Calculated properties

monoclinic Cd2Si3Se6S2 (#3); r²SCAN; volume 26.1 Å^3/atom
tetragonal CdSi7As2 (#119); r²SCAN+rVV10; volume 21.5 Å^3/atom
Sr2CaOs9Pt3Sb36 (P-3); r²SCAN; volume 24.4 Å^3/atom
monoclinic Li3LuAt6 (#12); r²SCAN+rVV10; volume 35.6 Å^3/atom
orthorhombic YGa (#63); r²SCAN; volume 23.9 Å^3/atom [experiment: volume 23.79 Å³/atom (diffraction)]
cubic Hf3ZrN4 (#221); r²SCAN; volume 11.7 Å^3/atom
orthorhombic TlPbZrTaO6 (#31); r²SCAN; volume 13.9 Å^3/atom
monoclinic Cs3TaSb8 (#5); r²SCAN+rVV10; volume 45.2 Å^3/atom
hexagonal YNbN2 (#194); r²SCAN; volume 12.2 Å^3/atom
cubic ScNiAs (#216); r²SCAN; volume 16.2 Å^3/atom
tetragonal KNa2Au2 (#136); r²SCAN; volume 25.8 Å^3/atom
trigonal Bi2In2Se5 (#164); r²SCAN+rVV10; volume 27.1 Å^3/atom